DFT results

Task: estimate the MACE-MPA-0 (machine-learned potential) result for Ba$_2$GeO$_4$ (space group I4/mmm).
Answer: volume 15 Å³/atom

Q: What does LDA (VWN) give for a neutral tellurium self-interstitial (Te$_{\mathrm{i}}$) in TaZrSe$_2$Te$_2$ (space group P$\bar{3}$m1) (24-atom supercell)?
A: The density of states within about 0.4 eV of the Fermi level is 0.432 states/eV per atom.

Q: What does r2SCAN+D3(BJ)-ATM give for the (100) surface of Ba4SbTe2Cl (space group I4/mmm) (13.7 Å film)?
A: The ionization energy is 3.3 eV.

Task: estimate the DFT (LDA) result for the (110) surface of Pt$_3$Ru (space group P4/mmm) (9.7 Å thick film).
Answer: work function 5.8 eV

Q: What does DFT-HSE06 give for ZnAuPd$_2$ (space group P4/mmm)?
A: The density of states within about 0.4 eV of the Fermi level is 0.215 states/eV per atom.

Q: What does DFT-HSE06 give for the (010) surface of Au$_3$Ge$_2$ (space group P$\bar{1}$) (21.0 Å thick film) (remark: doubtful: it includes the strain energy of another functional's geometry)?
A: The surface energy is 0.6 J/m2.

Q: What does DFT-HSE06 give for CaSnN2 (space group I-42d, tetragonal)?
A: The computed widest gap near the Fermi level is 2.396 eV and the computed gap between filled and empty levels is 2.396 eV.
In the lab, CaSnN2 (R-3m) shows a band gap of 2.3 eV (UV-vis diffuse reflectance).

Q: What does DFT-PBEsol give for the (110) surface of GaPtCoMn (space group F$\bar{4}$3m) (6.3 Å thick film)?
A: The work function is 4.8 eV.

Task: estimate the mTASK result for Be$_2$H$_3$BO$_5$ (space group P1).
Answer: computed widest gap near the Fermi level 9.315 eV and computed gap between filled and empty levels 9.315 eV

Task: estimate the DFT-PBEsol result for the (100) surface of Zn$_2$LaMg$_2$ (space group I4/mmm) (6.5 Å thick film).
Answer: computed band gap 0.0 eV

Task: estimate the r2SCAN+D3(BJ) result for neutral zirconium on the tin site (Zr$_{\mathrm{Sn}}$) (site 3 of 4) in Sn$_4$ZrS$_4$Se$_6$ (space group P3m1) (45-atom supercell, elemental reference states).
Answer: formation energy -2.7 eV

Q: What does MACE-MPA-0 (machine-learned potential) give for Y$_2$K$_2$Si$_2$SeS$_7$ (space group P1)?
A: The bulk modulus is 24 GPa.

Q: What does rev-vdW-DF2 give for a sheet of AlSCl (space group P3m1) (3 layers) (remark: doubtful)?
A: The ionization energy is 7.9 eV.

Q: What does DFT-PBEsol give for the (100) surface of BiSO (space group I4/mmm) (3.9 Å thick film)?
A: The surface energy is 0.4 J/m2.

Task: estimate the PET-OMat-S (machine-learned potential) result for the (110) surface of Ti$_5$S$_4$ (space group I4/m) (6.6 Å thick film).
Answer: surface energy 0.6 J/m2

Q: What does HSE12s give for Pb substituting for Ga (site 2 of 3) in MnGa (space group R-3m) (1 in 13) (remark: doubtful)?
A: The net spin moment of the cell is 49.87 μB.

Q: What does DFT-PBEsol give for Co2Si (space group Pnma)?
A: The volume is 10 Å³/atom.
In experiments on it, the volume is 10.89 Å³/atom (diffraction).

Q: What does DFT (LDA) give for MoRu3Al2 (space group P4/mmm)?
A: The density of states within about 0.2 eV of the Fermi level is 0.649 states/eV per atom.

Q: What does DFT-PBEsol give for Nb$_3$ZrC$_4$ (space group R$\bar{3}$m)?
A: The density of states within about 0.4 eV of the Fermi level is 0.334 states/eV per atom.

Q: What does DFT-HSE06 give for neutral indium on the antimony site (In$_{\mathrm{Sb}}$) in In$_2$Au$_4$Sb (space group P2$_1$/m) (28-atom supercell, elemental reference states) (remark: doubtful: it includes the strain energy of another functional's geometry)?
A: The formation energy is -0.3 eV.

Task: estimate the AM05 result for a substitutional nickel impurity at the sulfur site (Ni$_{\mathrm{S}}$) in InS (space group Pnnm) (1 out of 16).
Answer: computed widest gap near the Fermi level 1.187 eV and computed gap between filled and empty levels 1.187 eV
In experiments on undoped InS (orthorhombic, Pnnm), the band gap is 2.07 eV (4.2 K).

Task: estimate the DFT-r2SCAN result for Zr4N3 (space group R3m).
Answer: density of states within about 0.4 eV of the Fermi level 0.448 states/eV per atom

Task: estimate the rMS-RPBEl result for neutral manganese on the bismuth site (Mn$_{\mathrm{Bi}}$) in Bi$_2$Mn$_2$Ca (space group P$\bar{3}$m1) (30-atom supercell) (remark: doubtful: the moment doesn't fit the electron count, so bands are partly filled on this k-mesh).
Answer: net spin moment of the cell 4.303 μB and largest spin moment on one atom 4.242 μB

Task: estimate the SOGGA result for Ru$_6$Sc$_2$B (space group Fm$\bar{3}$m).
Answer: formation energy -0.2 eV/atom